DFT results

Compound; Space group; System; Theory; Volume per atom [Å³ per atom]; experimental value
Au-Zn compound AuZn; P6_3/mmc; -; MACE-MPA-0 (machine-learned potential); 19.0; AuZn (Pm-3m): volume 15.58 Å³/atom (diffraction)
In4S3Te3; Cm; -1% biaxial strain in the (100) plane; PBE+D3(BJ); 26.5; -
Nb2O4Se; C2/m; at 6 GPa; WC; 20.3; -
niobium tungsten selenide NbWSe4; P-6m2; -; rev-vdW-DF2; 21.2; -